According to revPBE, Li4MnVCo2P4 (I-42m, No. 121) (remark: doubtful: it includes the strain energy of another functional's geometry) has an energy of mixing ΔE_mix (reference states: Li2MnCoP2 and Li2VCoP2, both in space group P-4m2) of -0.141 meV atom⁻¹.
At the r2SCAN+D3(BJ) level, a neutral Mo vacancy (VMo) (site 1 of 3) in WMo3S2Se6 (Cm, No. 8) (24-atom cell) shows an average outward breathing displacement of the defect's nearest neighbours of 0.019 Å and a maximum host-atom displacement of 0.504 Å.
According to GGA-PBEsol, the ZrMoTe8(100) surface (P422, No. 89) (6.5 Å film) has a γ_surf of 0.24 J m-2.
According to rVV10, the (010) surface of BiSb (P21/m) (9.0 Å film) (remark: doubtful: it includes the strain energy of another functional's geometry) has a γ_surf of 0.50 J m-2.
According to DFT-LDA, InGaN2 (P3m1, No. 156) has a computed bandgap of 0.45 eV. In experiments on In0.5Ga0.5N (alloy, wurtzite, P63mc), the band gap is 1.75 eV (film, 295 K, optical absorption).
According to GGA-PBE, a neutral interstitial Cu atom (Cu_i) in Al4Se3S (P3m1, No. 156) (32-atom cell, from the pure elements) (remark: doubtful: it includes the strain energy of another functional's geometry) has an E_f of 1.02 eV.
According to GGA-PBE, PdAu (R-3m, No. 166) (remark: doubtful) has a N(E) within ~0.2 eV of EF of 0.631 states/eV per atom.
According to PBE+D3(BJ), a sheet of β-GaS (P63/mmc) (1 layer) has a me* of 0.53 m_0.
At the GGA-PBEsol level, the (100) surface of NbWMo (Fmm2) (6.3 Å film) shows a N(E) within ~0.2 eV of EF of 1.396 states/eV per atom.
According to PET-OMat-S (machine-learned potential), the Pb4GeSeTe4(11-20) surface (R3m, No. 160) (8.8 Å film) has a γ_surf of 0.16 J m-2.
At the r2SCAN meta-GGA level, Ti2TaVO8 (P1) (remark: doubtful: it includes the strain energy of another functional's geometry) shows an energy of mixing ΔE_mix (reference states: TiVO4 and TiTaO4, both in space group Pc) of -75.44 meV atom⁻¹.
At the TPSS level, Ge substituting for Al in NaAlSi (P4/nmm) (1 in 8) (remark: doubtful: it includes the strain energy of another functional's geometry) shows a substitution energy E_sub of 0.59 eV.
At the PBE+D3(BJ) level, 3R-TaSe2 (R3m) shows a lattice parameter a of 3.425 Å, a c of 18.80 Å, a mass density of 8.843 g/cc, a mean nearest-neighbour distance of 2.595 Å and an average interlayer spacing of 6.266 Å. When it is measured, a = 3.437 Å (3R) and the density is 8.6 g/cm³ (3R).
According to SCAN, Sc3InO6 (Pc) has a formation energy of -3.35 eV per atom.
At the HSE06@PBE level, Li2TaNbO6 (R3) shows a computed bandgap of 5.46 eV.
At the PBE0@PBE level, a neutral S-on-Se antisite defect (SSe) (site 3 of 4) in Mo4Se4TeS3 (Cm, No. 8) (24-atom cell) shows a computed largest gap near EF of 1.733 eV and a computed energy of the lowest unoccupied state relative to the highest occupied state of 1.733 eV.
At the RPBE+D3 level, Li2BrCl (P4/mmm, No. 123) shows a relative permittivity εr (electronic contribution, averaged over directions) of 3.125, a long-wavelength refractive index n∞ averaged over polarisation directions of 1.768 and a double refraction (ne − no) of -0.006.
At the GGA-PBE level, the (100) surface of IrNiSi2 (Pmn21) (3.5 Å film) shows a N(E) within ~0.2 eV of EF of 0.707 states/eV per atom.
At the LAK level, TaNbP2O10 (P4mm, No. 99) shows an energy of mixing ΔE_mix (reference states: TaPO5 and NbPO5, both in space group P4/nmm) of 1.034 meV atom⁻¹.
At the HSE06@PBE level, the LaSiGeTaO8(100) surface (I-4m2, No. 119) (6.9 Å film) shows an ionization potential of 8.24 eV.
According to r2SCAN+D3(BJ)-ATM, the Sr2ZrTiO6(100) surface (I4/m, No. 87) (11.1 Å film) has a γ_surf of 1.35 J m-2.
At the GGA-PBEsol level, PdNiGeSi (Pmc2_1, No. 26) shows a volume per atom of 13.8 Å^3/atom.
At the GGA-PBEsol level, the (010) surface of AgCuAl (Imm2) (7.9 Å film) shows a mean nearest-neighbour distance of 2.553 Å, a film thickness t from the outermost nuclear positions of 6.425 Å and a shortest interatomic distance d_min of 2.475 Å.
According to GGA-PBEsol, the TaMo(100) surface (Cmmm, No. 65) (8.0 Å film) has a N(E) within ~0.2 eV of EF of 1.101 states/eV per atom.
At the r2SCAN meta-GGA level, a neutral Zn vacancy (VZn) in chalcopyrite ZnGeP2 (40-atom cell) shows an average outward breathing displacement of the defect's nearest neighbours of -0.152 Å and a maximum host-atom displacement of 0.158 Å.
According to PET-OMat-S (machine-learned potential), TaNb3PN3 (Pm) has a formation energy of -0.90 eV per atom.
At the MACE-MPA-0 (machine-learned potential) level, HfZr3O4S2Te2 (P1, No. 1) shows a formation energy of -2.28 eV per atom.
At the GGA-PBE level, a neutral Se-on-S antisite defect (SeS) (next to 1 Cd and 3 Mg) in MgCd3S3Se (R3m, No. 160) (32-atom cell) shows an average outward breathing displacement of the defect's nearest neighbours of 0.083 Å and a maximum host-atom displacement of 0.095 Å.
According to MACE-MPA-0 (machine-learned potential), TiTa3Mo4 (Cmm2, No. 35) has an isotropic shear modulus μ (Hill approximation) of 71.07 GPa, an E_VRH of 193.1 GPa and a Poisson's ratio (Hill) of 0.358.
According to PET-MAD-S 1.6 (machine-learned potential), the (001) surface of AuCuSn2 (Pnnm) (6.5 Å film) has a γ_surf of 0.84 J m-2.
At the GGA-PBE level, Sc incorporated on the Zr sublattice (ScZr) (site 1 of 2) in HfZr2GeO8 (Pm, No. 6) (1 in 4) (remark: doubtful: it includes the strain energy of another functional's geometry) shows a substitution energy E_sub of 2.55 eV.
According to GGA-PBE, K2NaCl3 (P-3m1) (under +1.5% of biaxial strain in the (0001) plane ({111} on the underlying cubic axes)) has a computed largest gap near EF of 5.076 eV and a computed energy of the lowest unoccupied state relative to the highest occupied state of 5.076 eV.